Computed values

| Formula | Symmetry | System | observed | Method | Result |
|---|---|---|---|---|---|
| ilmenite-type MnGeO3 | R-3 | +2.4% biaxial strain in the (0001) plane, other dimensions held | - | rigid-ion Morse (force field) | energy relative to the unstrained structure 17.12 meV atom⁻¹; average in-plane stress (tensile positive) 10.32 GPa |
| Pt10PbSnSi2 | Pmmm | - | - | DFT-PBEsol | a 3.969 Å; unit-cell parameter b 7.083 Å; lattice parameter c 7.953 Å; density ρ 17.33 g/cm3; mean nearest-neighbour (NN) spacing 2.541 Å; shortest Pb–neighbor distance in the first coordination shell 2.871 Å |
| fluorite calcium difluoride | - | - | volume 13.59 Å³/atom (298 K, diffraction) | DFT-PBEsol | mean atomic volume 13.3 Å³ per atom |
| AlGa2N3 | P-3m1 | on the lattice of AlSc2N3 | AlGa2N3 (alloy, P63mc): band gap 4.09 eV (film, photoluminescence peak) | GW (G₀W₀@PBEsol) | theoretical band gap Eg 1.39 eV |
| Cu2TeSe | P-6m2 | under biaxial strain of -3% in the (0001) plane | - | DFT-PBE | theoretical band gap Eg 0.00 eV |
| Sr2SnFeO6 | Fm-3m | - | - | DFT-HSE06 | maximum site-projected spin moment 3.746 Bohr magnetons |
| MgZn4O5 | P3m1 | under biaxial strain of -1% in the (0001) plane | - | MACE-MPA-0 (machine-learned potential) | mean atomic volume 12.2 Å³ per atom |
| AlB2-type ZrB2 | P6/mmm | - | C44 247.5 GPa (single crystal, 300 K), Poisson's ratio 0.144 (AlB2 type), Debye temperature 585 K | PET-OMAD-S (machine-learned potential) | C44 222.7 GPa; Poisson's ratio from the Hill-averaged bulk and shear moduli 0.151; vL (polycrystal) 8.885 km s⁻¹; transverse sound velocity vt of the polycrystalline aggregate 5.698 km s⁻¹; Debye temperature from elastic wave velocities 862.6 K |
| Au2BrCl | I41md | - | - | HSE06@PBE | theoretical smallest valence-to-conduction band gap at the same k-point 2.195 eV |
| lanthanum hexaboride (LaB6) | Pm-3m | - | a = 4.16 Å (CaB6 type (D21)), density 4.76 g/cm³ | DFT-PBE | a 4.154 Å; density ρ 4.721 g/cm3; mean nearest-neighbour (NN) spacing 1.859 Å |
| Al4P2AsSb | Cm | - | - | MACE-MPA-0 (machine-learned potential) | softest optical mode frequency at q = 0 (negative if unstable) 74.95 cm^-1 |
| CoWP | Pnma | -0.5% strain applied along the [010] axis | - | DFT-r2SCAN | maximum first-shell bond length around cobalt 2.310 Å; mean lateral strain ε_lat 0.163 % |